Simulation summary

tetragonal La₂PTe (P4/mmm)
functional: PBEsol
bulk modulus B_0: 71 GPa

rhombohedral In₂Li₃ (R-3m)
functional: PET-OMAD-S (machine-learned potential)
average volume per atom: 18.4 Å³/atom
observed: volume 19.18 Å³/atom (diffraction)

rhombohedral LaKO₂ (R-3m)
functional: PBEsol
calculated band gap E_g: 3.75 eV

zinc-blende AlAs (F-43m), -0.5% uniaxial strain along [001]
functional: PBE+D3(BJ)
remark: doubtful: the result may have an error that comes from the set-up or the analysis
electron effective mass m*: 0.33 mₑ
observed: unstrained AlAs (F-43m): electron mass 0.71 m_e (density-of-states, X minimum)

tetragonal Al₃InSb₂As₂ (P-4m2)
functional: PBEsol
lowest optical-branch frequency at the BZ center (negative for an imaginary mode): 53.48 cm-1
average lattice thermal conductivity at 300 K: 20.29 W/(m·K)
κ_L perpendicular to c at 300 K: 22.49 W/(m·K)
c-axis phonon thermal conductivity κ_ph at T = 300 K: 15.90 W/(m·K)
average κ_L at 300 K (isotopically pure): 20.47 W/(m·K)

rhombohedral ordered Sc₀.₅Al₀.₅N (R-3m), -1.6% biaxial strain in the (0001) plane
functional: PBE
calculated minimum vertical band gap: 2.543 eV

tetragonal AlGa₂N₃ (I-4m2), -1% biaxial strain in the (001) plane
functional: PBEsol
elastic tensor component C33: 293.9 GPa
elastic tensor component C44: 158.4 GPa
E_strain: 2.116 meV per atom
mean in-plane stress σ_∥ (positive = tensile): -2.741 GPa
Hill-averaged Poisson ratio: 0.270
polycrystalline P-wave velocity: 8.126 km s⁻¹

trigonal TiTaC (P3m1)
functional: PBEsol
ρλ figure of merit for basal-plane transport: 8.061 10⁻¹⁶ Ω m²
ρλ along the c-axis: 8.056 10⁻¹⁶ Ω m²